Simulation summary

Na5Mn4FeO10 (R-3m, No. 166) was studied in PBE+U, where its a equals 3.097 Å and its c-axis lattice parameter equals 80.99 Å.
LaYTi2O6 (P4/mmm) was studied in SevenNet-0 (machine-learned potential) (remark: without LO-TO splitting), where its ω_max(Γ) equals 664 cm^-1.
Within PBEsol, R-Nb2O5 (C2/m) (-1% uniaxial strain along [100]) is found to have a hole conductivity effective mass (directional harmonic mean) of 1.942 m0, a ΔE vs. the undeformed cell of 0.847 meV/atom and an axial stress under uniaxial loading (tensile positive) of -1.892 GPa.
Within SevenNet-l3i5 (machine-learned potential), face-centered cubic Cu is found to have a Voigt–Reuss–Hill shear modulus of 40.25 GPa, an E_VRH of 111.1 GPa, a C11 of 182.5 GPa, a C12 of 141.7 GPa and a C44 of 63.25 GPa. Experiment gives Cu (Fm-3m) a shear modulus of 46 GPa (fcc), a Young's modulus of 124 GPa (bulk), a C11 of 168 GPa (fcc, single crystal), a C12 of 122.1 GPa (single crystal, 298 K) and a C44 of 75 GPa (single crystal, 300 K).
Within r²SCAN+rVV10, Pd3AlPb2Cl2 (Imm2, No. 44) (remark: doubtful: the k-mesh, or the interpolation on it, may be too coarse) is found to have an electronic density of states near the Fermi level (within about 0.2 eV) of 0.323 states/eV per atom.
MgCdSn2O6 (R3, No. 146) was studied in SevenNet-0+D3(BJ) (machine-learned potential), where its C44 equals 46.08 GPa, its ν_VRH equals 0.330, its longitudinal wave speed c_L in a polycrystal equals 5.805 km/s, its polycrystalline transverse sound velocity equals 2.924 km/s and its Debye temperature from elastic constants equals 422.7 K.
BiSbS3 (C2, No. 5) ((100) in-plane biaxial strain of +2.4%) was studied in PBE, where its a equals 10.26 Å, its unit cell dimension b equals 8.429 Å, its c-axis lattice parameter equals 7.140 Å, its density equals 4.757 g/cc, its avg. NN distance r_NN equals 2.537 Å and its minimum distance from Bi to its nearest neighbors equals 2.612 Å.
pyrophanite (MnTiO3) was studied in PBEsol, where its hole conductivity effective mass (directional harmonic mean) equals 2.270 m0 and its largest local spin magnetic moment μ_spin equals 4.140 μ_B. In experiments on it, the ordered moment is 4.529 μB (for Mn, 5 K, neutron powder diffraction).